Calculated properties

compound  space group  system  functional  remark  calculated direct gap Eg,dir [eV]  observed
In3BP4  P-43m  -  GW (G0W0 from PBE)  -  1.389  -
YGaAl2N4  Cm  -  LAK  -  3.405  -
Pb2ScVO6  Amm2  on the lattice of Pb2ScNbO6  LDA+U  -  2.139  -
trigonal selenium  -  (11-20) in-plane biaxial strain of +2%, no out-of-plane cell relaxation  PBE+D3(BJ)  -  0.381  unstrained Se (P3221): smallest direct gap = 1.95 eV (at an unstated temperature)
rutile titanium dioxide  -  uniaxial [100] strain of +2%, laterally clamped  DFT-HSE06  -  3.385  unstrained TiO2 (rutile, P42/mnm): smallest direct gap = 3.2 eV
lonsdaleite (carbon)  P63/mmc  +1% (0001) biaxial strain  HSE06@PBE  -  6.123  unstrained C (diamond, Fd-3m): smallest direct gap = 7.4 eV (298 K)
HfZr2Se6  C2/m  +1.6% uniaxial strain along [100]  PBE+D3(BJ)  doubtful: the gap is so narrow that the bands may be crossed or inverted  0.400  -
γ-potassium carbonate  -  -  DFT-PBEsol  -  3.833  -
Cd5MgS2Se4  P3m1  -  DFT-PBEsol  -  0.763  -
Sc3SbTe6  -  sheet  DFT-PBEsol  -  0.762  -
Li2NbBiO6  R3  -  TPSS  -  1.627  -
In2AlGaP3As  Cm  -  HSE06+D3(BJ)-ATM  -  1.657  -
WSSe  P-3m1  -  DFT-PBE  -  1.721  WSSe (alloy, P63/mmc): optical gap = 1.77 eV (1 layer, micro-photoluminescence peak)
GaAlAs2  Pmc21  -  B3PW91  -  2.171  -
GeSi5  Imm2  -  DFT (LDA)  -  0.912  -
PbSi2C3  P3m1  at 3 GPa  HSE06@PBE  -  2.198  -
TiSiO4  Cmmm  -  revPBE  -  1.041  -
rock-salt zinc oxide  -  +0.8% (001) biaxial strain  GW (G0W0 from LDA)  -  3.713  unstrained ZnO (wurtzite, P63mc): band gap = 3.2 eV
14H-silicon carbide  -  uniaxial [1-100] strain of +1.6%, laterally clamped  DFT-r2SCAN  -  3.288  unstrained SiC (3C, F-43m): smallest direct gap = 6.0 eV (298 K)
zinc-blende ZnS  -  uniaxial [001] strain of +1.6%, laterally clamped  GW (G0W0 from PBE)  -  3.026  unstrained ZnS (cubic, F-43m): band gap = 3.8 eV (single crystal)
GeSi3  R3m  -1.5% biaxial strain in the (0001) plane  DFT-HSE06  -  1.960  -
Ga2Si2O7  Fd-3m  under 6 GPa pressure  DFT-PBEsol  -  2.339  -
Mg7PbSe6Te2  Amm2  uniaxial strain ∥ [001]: +2.4%  PBE+D3(BJ)  -  2.048  -
Ga2SeS  P-6m2  -1.2% (0001) biaxial strain  HSE06@PBE  -  2.324  -